When ZrSrO3 (Pnma) is measured, the bulk modulus is 157 GPa (powder, quoted from McKnight et al. and Knight and Bull).
Task: estimate the r²SCAN result for orthorhombic perovskite ZrSrO3 (space group Pnma, no. 62).
Answer: bulk modulus 160 GPa

Q: What does PET-OMat-S (machine-learned potential) give for MnFeCo3Pd3 (space group R-3m)?
A: The bulk modulus is 160 GPa.

Task: estimate the PET-OMat-S (machine-learned potential) result for YAlN2 (space group R-3m).
Answer: bulk modulus 177 GPa

As measured, ZrSiTe (P4/nmm) has a bulk modulus of 40.9 GPa (single crystal, high-pressure single-crystal X-ray diffraction).
Q: What does MACE-MPA-0 (machine-learned potential) give for ZrSiTe (space group P4/nmm)?
A: The bulk modulus is 39 GPa.

In the lab, CdSe (P63mc) shows a bulk modulus of 54 GPa (polycrystal, 298 K).
Task: estimate the LDA result for zinc-blende CdSe (space group F-43m).
Answer: bulk modulus 63 GPa

Q: What does SevenNet-l3i5 (machine-learned potential) give for HfMo2N3 (space group P-3m1)?
A: The bulk modulus is 339 GPa.

Task: estimate the PET-OMat-S (machine-learned potential) result for ThAs2 (space group P4/nmm).
Answer: bulk modulus 90 GPa

Task: estimate the PET-OMAD-S (machine-learned potential) result for InScAlN3 (space group Cm).
Answer: bulk modulus 149 GPa

Q: What does MACE-MPA-0 (machine-learned potential) give for Co3PdGeSi (space group Pmma, no. 51)?
A: The bulk modulus is 189 GPa.

Task: estimate the PBE+D3 result for BaLiCl3 (space group Pm-3m, no. 221).
Answer: bulk modulus 34 GPa

Q: What does PBE+D3(BJ) give for PtTiS4 (space group P3m1, no. 156)?
A: The bulk modulus is 44 GPa.

Task: estimate the PBE result for ZnHgCd2S4 (space group P3m1, no. 156).
Answer: bulk modulus 55 GPa